Computed values

Q: What does SevenNet-l3i5 (machine-learned potential) give for orthorhombic Ag2Cu2OS (space group #35) (remark: doubtful: it relaxed to a cell whose proportions differ from the given one's by over 8%)?
A: The ΔE_f is -0.1 eV/atom.

Q: What does rev-vdW-DF2 give for tetragonal SnZn3S4 (space group #123)?
A: The ΔE_f is -0.6 eV/atom.

In the lab, CdS (ZnS type) shows a formation enthalpy of -162 kJ/mol.
Task: estimate the DFT-PBEsol result for hexagonal CdS (space group #194).
Answer: ΔE_f -0.5 eV/atom

Task: estimate the DFT-PBE result for tetragonal HfZrO4 (space group #123).
Answer: ΔE_f -3.4 eV/atom

As measured, WN (P-6m2) has a formation enthalpy of -24.5 kJ/mol, or -0.127 eV/atom (δ, WC-type, 298 K).
Task: estimate the rSCAN result for delta-WN.
Answer: ΔE_f -0.2 eV/atom

Q: What does DFT (r2SCAN) give for monoclinic SiCO4 (space group #3) (remark: doubtful: it includes the strain energy of another functional's geometry)?
A: The ΔE_f is -2.0 eV/atom.

Task: estimate the PBE+D3(BJ) result for hexagonal NbSTe (space group #187).
Answer: ΔE_f -0.8 eV/atom

Experiment gives ZrO2 (phase not stated) a formation enthalpy of -1100.6 kJ/mol, or -3.8023 eV/atom (298 K).
Q: What does RPBE give for rutile-type ZrO2 (remark: doubtful: it includes the strain energy of another functional's geometry)?
A: The ΔE_f is -3.2 eV/atom.

Experimentally, RuAl (Pm-3m) has a formation enthalpy of -124 kJ/mol (give or take 0.017, by direct synthesis calorimetry).
Q: What does DFT-PBE give for B2 RuAl (space group #221)?
A: The ΔE_f is -0.6 eV/atom.

Task: estimate the DFT (r2SCAN) result for Pb2CdBr6 (space group P3m1) (remark: doubtful: it includes the strain energy of another functional's geometry).
Answer: ΔE_f -1.2 eV/atom

Task: estimate the DFT-PBEsol result for tetragonal HfZrC2O8 (space group #119).
Answer: ΔE_f -2.4 eV/atom

Task: estimate the WC result for trigonal HgMg3S2Se2 (space group #156).
Answer: ΔE_f -1.0 eV/atom